{"compound": "sphalerite-type CdTe", "observed": "volume 34.01 Å³/atom (diffraction)", "method": "Stillinger-Weber (force field)", "volume [Å³ per atom]": 34.0}
{"compound": "monoclinic GaAl5SbAs5", "space_group": "#6", "method": "PBEsol", "volume [Å³ per atom]": 23.9}
{"compound": "Sc2AlN3", "space_group": "I4/mmm", "method": "vdW-DF-cx", "volume [Å³ per atom]": 10.4}
{"compound": "tetragonal SrSbSe2F", "space_group": "#129", "method": "PET-MAD-S 1.6+D3(BJ) (machine-learned potential)", "volume [Å³ per atom]": 23.9}
{"compound": "InGa5N6", "space_group": "Cm", "method": "MACE-MPA-0 (machine-learned potential)", "volume [Å³ per atom]": 12.3}
{"compound": "Na", "space_group": "Im-3m", "observed": "volume 39.49 Å³/atom (293 K, diffraction)", "method": "r2SCAN", "volume [Å³ per atom]": 37.7}
{"compound": "Gd2Bi4O8ICl", "space_group": "I4/mmm", "method": "PBEsol", "volume [Å³ per atom]": 17.6}
{"compound": "HfN", "space_group": "P63mc", "observed": "HfN (Fm-3m): volume 11.53 Å³/atom (diffraction)", "method": "PET-OMat-S (machine-learned potential)", "volume [Å³ per atom]": 14.8}
{"compound": "Mn3Ir", "space_group": "P63/mmc", "method": "RPBE", "volume [Å³ per atom]": 11.8}
{"compound": "orthorhombic HfSn2GeO8", "space_group": "#47", "method": "PBEsol", "volume [Å³ per atom]": 11.6}
{"compound": "monoclinic AlInGa2Sb3As", "space_group": "#6", "method": "PET-MAD-S 1.6 (machine-learned potential)", "volume [Å³ per atom]": 28.9}
{"compound": "BaCuSbF", "space_group": "P4/nmm", "method": "PET-OMAD-S (machine-learned potential)", "remark": "doubtful: it relaxed to a cell whose proportions differ from the given one's by over 8%", "volume [Å³ per atom]": 22.2}
{"compound": "orthorhombic CaZnSnSe4", "space_group": "#39", "method": "PBEsol", "volume [Å³ per atom]": 27.2}
{"compound": "Co2Al3", "space_group": "C2/m", "method": "PBEsol", "volume [Å³ per atom]": 13.1}
{"compound": "monoclinic GaAl2In2Sb5", "space_group": "#8", "method": "r2SCAN", "volume [Å³ per atom]": 31.5}
{"compound": "hexagonal Zr5AlSn3", "space_group": "#193", "observed": "volume 21.16 Å³/atom (diffraction)", "method": "LDA", "volume [Å³ per atom]": 20.4}
{"compound": "trigonal Si6Sn5Ge", "space_group": "#157", "method": "PBEsol", "volume [Å³ per atom]": 25.9}
{"compound": "monoclinic SiO2", "space_group": "#9", "observed": "volume 14.74 Å³/atom (diffraction)", "method": "non-SCC DFTB (tight binding)", "volume [Å³ per atom]": 14.3}
{"compound": "SnPb3Ge4Si4", "space_group": "P1", "method": "PET-MAD-S 1.6 (machine-learned potential)", "volume [Å³ per atom]": 26.6}
{"compound": "tetragonal YSc2N3", "space_group": "#139", "method": "LDA", "volume [Å³ per atom]": 12.0}
{"compound": "L12 PdAu3", "space_group": "Pm-3m", "method": "EAM (force field)", "volume [Å³ per atom]": 16.4}
{"compound": "monoclinic InGaAl2SeS5", "space_group": "#6", "method": "PBEsol", "volume [Å³ per atom]": 23.4}
{"compound": "hexagonal close-packed Lu", "observed": "volume 29.69 Å³/atom (diffraction)", "method": "SevenNet-l3i5 (machine-learned potential)", "volume [Å³ per atom]": 29.5}
{"compound": "monoclinic HfSnGe2Si2N8", "space_group": "#6", "method": "PET-MAD-S 1.6 (machine-learned potential)", "volume [Å³ per atom]": 13.0}
{"compound": "elpasolite K2NaAlF6", "observed": "volume 13.36 Å³/atom (diffraction)", "method": "SevenNet-l3i5 (machine-learned potential)", "volume [Å³ per atom]": 14.0}
{"compound": "monoclinic ZrSiO4", "space_group": "#5", "observed": "ZrSiO4 (I41/amd): volume 10.97 Å³/atom (diffraction)", "method": "rigid-ion Morse (force field)", "volume [Å³ per atom]": 24.4}
{"compound": "cubic ordered Nb3Al0.5Ga0.5", "space_group": "#200", "method": "r2SCAN", "volume [Å³ per atom]": 17.3}
{"compound": "Cd2AsPTe6", "space_group": "Cm", "method": "PBE+D3(BJ)", "volume [Å³ per atom]": 30.5}
{"compound": "triclinic HfZrTi2O8", "space_group": "#1", "method": "MACE-MPA-0+D3(BJ) (machine-learned potential)", "volume [Å³ per atom]": 10.7}
{"compound": "zinc-blende ZnS", "observed": "volume 19.78 Å³/atom (diffraction)", "method": "Stillinger-Weber (force field)", "volume [Å³ per atom]": 19.7}
{"compound": "monoclinic RbMg4YSb4", "space_group": "#10", "method": "PBE", "volume [Å³ per atom]": 30.4}
{"compound": "InAl5N6", "space_group": "Cm", "method": "PBE+D3(BJ)", "volume [Å³ per atom]": 11.2}